According to r2SCAN meta-GGA, AlGa3NP3 in R3m has a volume of 18.1 Å³ per atom.
At the HSE06 hybrid DFT level, Ag2S4SnSr in I222 (uniaxial strain ε = -1.6% along [010]) shows a volume of 24.2 Å³ per atom.
At the SevenNet-0 (machine-learned potential) level, Ag9Au in P4/m shows a volume of 18.1 Å³ per atom.
At the r2SCAN meta-GGA level, Bi2O8RuTi in Amm2 shows a volume of 13.0 Å³ per atom.
At the r2SCAN-L level, CaFeNiSi2 in I-4m2 (-2% isotropic strain within the (001) plane) shows a volume of 14.7 Å³ per atom.
According to PET-MAD-S 1.6 (machine-learned potential), O8TiZr3 in I-42m (+1.6% isotropic strain within the (001) plane) has a volume of 11.3 Å³ per atom.
At the DFT (PBEsol) level, CCaFO3Rb in P-6m2 shows a volume of 14.8 Å³ per atom. Experiment gives CCaFO3Rb (P-62m) a volume of 15.51 Å³/atom (293 K, diffraction).
According to r2SCAN+rVV10, Br2I2S3W2 in P1 has a volume of 29.4 Å³ per atom.
According to DFT (PBEsol), BaFGaSi in P4/nmm has a volume of 21.0 Å³ per atom.
According to DFT (PBEsol), Co7Ti in P-6m2 (+1.5% isotropic strain within the (0001) plane) (remark: doubtful) has a volume of 11.0 Å³ per atom.
At the r2SCAN meta-GGA level, CdCs4Pb2Zn in C2/m shows a volume of 46.8 Å³ per atom.
According to DFT (PBEsol), AlNSe2Zn2 in Cmc21 has a volume of 17.7 Å³ per atom.